DFT results

PBE0 gives K2Pd(CN)4 [I41/amd] a theoretical direct band gap of 6.58 eV and a density ρ of 2.23 g/cm^3.

HSE predicts that LuOI [Pmmn] has a theoretical direct band gap of 4.76 eV.

r²SCAN predicts that LiBO2 [I-42d] has a theoretical direct band gap of 8.27 eV. Measurements on LiBO2 (P21/c) find an optical gap of 7.56 eV (vacuum-UV transmission cutoff).

HSE predicts that Fr4CdP2 [R-3m] has a theoretical direct band gap of 1.27 eV.

HSE gives BiBO3 [R-3c] a theoretical direct band gap of 4.50 eV, a theoretical energy gap including spin-orbit interaction of 2.98 eV, a density ρ of 6.83 g/cm^3 and an energy relative to the most stable decomposition products of 21 meV per atom.

r2SCAN+rVV10 predicts that K6HgTe4 [P63mc] has a theoretical direct band gap of 1.48 eV.

HSE gives Ca2SbI [I41/amd] a theoretical direct band gap of 1.77 eV.

HSE gives SrZn2O3 [Immm] a theoretical direct band gap of 3.65 eV.

r²SCAN gives ZnBe4S5 [Imm2] a theoretical direct band gap of 3.31 eV.

HSE predicts that RbZn2AsTe [P4/mmm] has a theoretical direct band gap of 1.63 eV, a density ρ of 5.01 g/cm^3 and an energy relative to the most stable decomposition products of 6 meV per atom.

HSE predicts that AlPO4 [C2221] has a theoretical direct band gap of 7.59 eV.

HSE gives Sr4As2O [I4/mmm] a theoretical direct band gap of 1.91 eV.